According to r2SCAN meta-GGA, defect chalcopyrite ZnAl2Te4 has a V/N of 30.9 A^3/atom.

According to DFT (PBEsol), tetragonal PtCoNiAl3 (space group No. 99) has a V/N of 12.4 A^3/atom.

At the DFT (PBE) level, InGaAlN3 (space group P3m1) (-1.6% biaxial strain in the (0001) plane) shows a V/N of 12.6 A^3/atom.

At the DFT (PBEsol) level, tetragonal Si2GeSn (space group No. 115) (-0.5% (001) biaxial strain) shows a V/N of 23.9 A^3/atom.

At the AM05 level, body-centered cubic V shows a V/N of 12.9 A^3/atom. Experimentally, it has a volume of 13.85 Å³/atom (diffraction).

According to DFT-LDA, NaCl-type LiI has a V/N of 24.4 A^3/atom. As measured, it has a volume of 27.00 Å³/atom (diffraction).

According to PET-OMat-S (machine-learned potential), wurtzite GaN has a V/N of 11.8 A^3/atom. In experiments on it, the volume is 11.52 Å³/atom (diffraction).

At the r2SCAN meta-GGA level, beta1-Cu3Al (space group No. 225) (P = 20 GPa) shows a V/N of 10.9 A^3/atom.

According to MS2, antifluorite Li2S (space group No. 225) has a V/N of 15.2 A^3/atom. Experiment gives Li2S (Fm-3m) a volume of 15.62 Å³/atom (diffraction).

At the GFN1-xTB (tight binding) level, diamond-cubic Ge (space group No. 227) shows a V/N of 24.4 A^3/atom. In experiments on it, the volume is 22.64 Å³/atom (298 K, diffraction).

According to PET-OMAD-S (machine-learned potential), GaBPSb (space group P3m1) (at 6 GPa) has a V/N of 17.8 A^3/atom.

According to CHGNet 0.3.0 (machine-learned potential), delafossite PtCoO2 (+3% (0001) biaxial strain) has a V/N of 11.1 A^3/atom.

At the DFT (PBE) level, rock salt SrSe (P = 2 GPa) shows a V/N of 29.9 A^3/atom. In experiments on SrSe (Fm-3m) at ambient pressure, the volume is 30.23 Å³/atom (diffraction).

According to PBE+D3, MgZnTe2 (space group P-4m2) has a V/N of 31.3 A^3/atom.

At the DFT (PBEsol) level, tetragonal K4Mg4Sb3P (space group No. 107) shows a V/N of 29.8 A^3/atom.

According to PET-MAD-S 1.6 (machine-learned potential), rutile SnO2 (space group P42/mnm) (+1.5% biaxial strain in the (001) plane) has a V/N of 12.3 A^3/atom. As measured, unstrained SnO2 (P42/mnm) has a volume of 11.91 Å³/atom (diffraction).